At the r2SCAN level, Ga6P5As [P3m1] shows a calculated widest DOS gap near the Fermi level EF of 1.329 eV and a calculated energy of the lowest unoccupied state relative to the highest occupied state of 1.329 eV. According to PBE, HfTi₂N₃ [P-3m1] has a density of states N(E) averaged over approximately EF ± 0.4 eV of 0.366 states/eV per atom. At the PBE level, the (110) surface of rock-salt SrTe [Fm-3m] (7.1 Å film) shows an E_vac − E_VBM of 3.81 eV. At the vdW-DF-cx level, a neutral S monovacancy (V_S) (site 1 of 4) in WMo₃S₈ [Pmm2] (24-atom cell, from the pure elements) (remark: doubtful: it includes the strain energy of another functional's geometry) shows an E_f of 3.69 eV. According to PBE0@PBE, a (100) surface slab of BaHCl (about 9 Å thick) has a calculated Eg of 5.36 eV. According to r2SCAN, the (110) surface of MnCoAl₂ [P4/mmm] (5.9 Å film) has a density of states N(E) averaged over approximately EF ± 0.2 eV of 0.537 states/eV per atom, a spin polarization near EF of -25.19 % and a largest local spin magnetic moment μ_spin of 3.481 μB. According to rev-vdW-DF2, RuPtPd₄Bi₆ [R-3] (remark: doubtful: it includes the strain energy of another functional's geometry) has a mixing energy relative to PtPd₂Bi₃ and RuPd₂Bi₃ in the R-3c structure of 0.079 meV per atom. At the PBEsol level, a (001) film of K (about 8 Å thick, with Cs for the outermost K) shows a vacuum work function of 2.00 eV. At the PBEsol level, the (100) surface of LaCuAl₃ [I4mm] (10.6 Å film) shows a mean nearest-neighbour distance of 2.592 Å, a geometric slab thickness excluding atomic radii of 8.760 Å and a shortest nearest-neighbor distance of 2.388 Å. At the WC level, a neutral single vacancy (V_Si) in Si (32-atom cell, from the pure elements) (remark: doubtful: it includes the strain energy of another functional's geometry) shows an E_f of 3.68 eV. When Si (Fd-3m) is measured, the vacancy formation energy is 3.6 eV (error 0.5 eV). According to PBE+D3(BJ), InBr₃ [C2/m] has an a of 6.771 Å, a unit-cell edge length b of 11.72 Å, a unit cell dimension c of 6.720 Å, a crystallographic density Dx of 4.675 g cm⁻³, a mean nearest-neighbour distance of 2.709 Å and a ∠(a, c) of the conventional cell of 109.1 degrees. When it is measured, a = 6.646, b = 11.641, c = 6.633 Å (diffraction, on the paper's own axes) and the density is 4.74 g/cm³ (monoclinic). According to PBE, the (11-20) surface of CdSnTe₃ [R3m] (8.7 Å film) has an E_vac − E_VBM of 4.79 eV. At the PBEsol level, the (001) surface of TiGeO4 [P21/c] (9.8 Å film) shows a calculated Eg of 1.98 eV. At the PBE level, the (11-20) surface of rhombohedral LiNbO₃ [R3c] (5.2 Å film) shows a mean nearest-neighbour distance of 1.859 Å, a geometric slab thickness excluding atomic radii of 4.865 Å and a shortest nearest-neighbor distance of 1.792 Å. At the PBEsol level, a (101) surface slab of ZnGa₂S₄ (about 9 Å thick (on the ordered crystal's own axes), with Te for the outermost S) shows an E_vac − E_VBM of 5.44 eV. At the WC level, the (11-20) surface of InAlPSb [P3m1] (8.5 Å film) shows a conduction band minimum below the vacuum level of 4.04 eV. According to r2SCAN, In2GaN3 [P3m1] has an E_f of -0.20 eV atom⁻¹. According to rev-vdW-DF2, the (001) surface of AuSn2 [I4/mmm] (12.9 Å film) has a density of states N(E) averaged over approximately EF ± 0.2 eV of 0.431 states/eV per atom. At the LDA level, a neutral C interstitial defect (Cᵢ) in NiAl₇ [C2/m] (32-atom cell) shows a density of states N(E) averaged over approximately EF ± 0.4 eV of 0.353 states/eV per atom. At the PBEsol level, a neutral In monovacancy (V_In) in InGaN₂ [P-4m2] (32-atom cell) shows a net spin magnetisation per cell of 3 μB and a largest local spin magnetic moment μ_spin of 0.462 μB. At the PBEsol level, the (001) surface of NiB [Cmcm] (8.9 Å film) shows a vacuum work function of 5.30 eV. According to PBE+D3(BJ), L10 AgAu [P4/mmm] has a volume of 17.0 Å³ per atom. According to PET-MAD-S 1.6 (machine-learned potential), Pd3PtGeSi3 [Pm] has a shear modulus (VRH average) of 65.32 GPa, a polycrystalline Young's modulus (Hill) of 170.7 GPa, a highest Γ-point phonon frequency of the simulation cell of 369.9 cm⁻¹, a mixing energy relative to Pt₄GeSi₃ and Pd₄GeSi₃ in the Pm structure of -11.70 meV per atom, an isotropic Poisson ratio (VRH) of 0.306 and a longitudinal wave speed cL in a polycrystal of 5.053 km/s. At the LDA level, the (100) surface of Al₂AsSb [P-4m2] (19.1 Å film) shows an E_vac − E_VBM of 5.09 eV.